Compound, Symmetry, System, experiment, Functional, Remark, Result
chalcopyrite beryllium silicon nitride, -, (100)-plane biaxial strain: +0.75%, -, r2SCAN meta-GGA, -, energy relative to the unstrained structure 1.159 meV atom⁻¹; avg. in-plane stress (+ = tension) 3.233 GPa
TaPt2S5Te, Cm, -, -, HISS, -, DOS within ~0.4 eV of E_F 0.152 states/eV per atom
IrPtAl2, "Fm-3m, #225", -, -, HISS, doubtful: the cell is unstable against strain in DFT, elastic modulus C11 -17.43 GPa; elastic modulus C12 359.1 GPa; elastic modulus C44 118.7 GPa
Na4BaP2, R-3m, -, -, GGA-PBEsol, -, bulk elastic modulus 31 GPa
W6B3C, "Amm2, #38", -, -, rVV10, -, calculated bandgap 0.0 eV
Cd4SnSe5, "I4/mmm, #139", uniaxial [110] strain of -2%, -, HISS, -, DOS within ~0.2 eV of E_F 0.086 states/eV per atom; energy relative to the unstrained structure 3.360 meV atom⁻¹; uniaxial stress σ (positive in tension) -2.240 GPa
Y5Si2O12, "C2/m, #12", -, -, r2SCAN meta-GGA, without LO-TO splitting, maximum zone-center phonon frequency (no LO-TO splitting) 719 cm-1
Ni6BSn2, "Fm-3m, #225", -, -, r2SCAN meta-GGA, -, calculated bandgap 0.0 eV
BaIrNiAs2, I-4m2, -, -, HSE06 hybrid DFT, without LO-TO splitting, maximum zone-center phonon frequency (no LO-TO splitting) 250 cm-1
Cd6TeS5, "Cm, #8", -, -, PBEsol+D3, -, calculated smallest direct gap 0.460 eV
Mg2InN, "R-3m, #166", -, -, r2SCAN meta-GGA, -, lowest optical phonon frequency at Γ (imaginary shown as negative) 45.20 cm-1
Pb5S4Se, "R3m, #160", in the Hg5S4Se lattice, -, revPBE0, -, calculated smallest direct gap 1.417 eV
LiNaHgF6, "P312, #149", -, -, HISS+SOC, doubtful, calculated bandgap 1.2 eV
silver copper sulfide, "P63/mmc, #194", in the NaCuS lattice, -, r2SCAN meta-GGA, -, DOS within ~0.2 eV of E_F 0.060 states/eV per atom
KNaTa2O6, "Fm-3m, #225", (001)-plane biaxial strain: -3%, -, MACE-MPA-0 (machine-learned potential), -, volume per atom 12 A^3/atom
K2SeO3, "P-3m1, #164", -, -, DFT-LDA, -, volume per atom 18 A^3/atom
ScCuAu3Sn, "R3m, #160", -, -, PET-MAD-S 1.6 (machine-learned potential), doubtful: the cell and its end members may not have kept one structure, excess enthalpy over a mechanical mixture of F-43m ScCu4Sn and F-43m ScAu4Sn -44.06 meV atom⁻¹
Sb4Se3, "Pnma, #62", at a pressure of 0.5 GPa, -, N12-SX, -, calculated smallest direct gap 1.781 eV
ZrScRh10, "C2/m, #12", "uniaxial strain ∥ [100]: -2.25%, transverse dimensions constant", -, HSE06 hybrid DFT, -, DOS within ~0.4 eV of E_F 0.740 states/eV per atom; energy relative to the unstrained structure 8.472 meV atom⁻¹; uniaxial stress σ (positive in tension) -8.509 GPa
Nb2Pd3, "Immm, #71", uniaxial [010] strain of -1.5%, -, r2SCAN meta-GGA, -, lowest optical phonon frequency at Γ (imaginary shown as negative) 90.78 cm-1
Pt2SeS, "Fmmm, #69", -, -, GGA-PBEsol, -, Debye temperature derived from elastic moduli 200.7 K
In3Ga5P2As6, "R3m, #160", shear strain of +3.6% between the [1-100] and [0001] directions, -, HSE06 hybrid DFT, -, calculated smallest direct gap 0.633 eV; energy relative to the unstrained structure 3.386 meV atom⁻¹; shear stress component 1.228 GPa
MgZn2AsClI2, "Pm, #6", -, -, r2SCAN meta-GGA, without LO-TO splitting, maximum zone-center phonon frequency (no LO-TO splitting) 304 cm-1
Hg2SSe, "I41/amd, #141", at a pressure of 2 GPa, -, r2SCAN meta-GGA, -, a 5.592 Å; lattice constant c 11.13 Å; density 9.779 g/cm3; mean NN distance 2.730 Å; Hg-site bond length averaged over the 6 nearest neighbours 2.792 Å
TiTaCu2, "P2/m, #10", -, -, OFR2, -, DOS within ~0.2 eV of E_F 0.778 states/eV per atom; average Fermi velocity 3.949 10⁵ m/s
YPdSn, "P-62m, #189", -, -, GGA-PBEsol, -, volume per atom 21 A^3/atom
L10 MnPd, P4/mmm, -1.5% uniaxial strain along [110], -, SCAN, -, calculated bandgap 0.0 eV
YCoBN, "P4/nmm, #129", -, -, r2SCAN meta-GGA, -, phonon-limited in-plane resistivity ρ_ab at 300 K 15.87 uOhm cm; c-axis resistivity due to electron-phonon scattering at 300 K 20.09 uOhm cm; electron-phonon interaction constant lambda 0.121; electron mean free path at 300 K 21.69 nm
HgZn5S4Te2, "R3, #146", shear strain of +3% between the [11-20] and [0001] directions, -, PET-OMAD-S (machine-learned potential), without LO-TO splitting, maximum zone-center phonon frequency (no LO-TO splitting) 316 cm-1
Ca3Ag, "Pm-3m, #221", -, -, DFT-LDA, -, formation energy from the elements 0.0 eV/atom
indium(I) bromide, "Cmcm, #63", -, volume = 32.67 Å³/atom (diffraction), HSE06 hybrid DFT, -, volume per atom 34 A^3/atom
Hf2PS2, "R-3m, #166", -, -, rVV10, without LO-TO splitting, maximum zone-center phonon frequency (no LO-TO splitting) 372 cm-1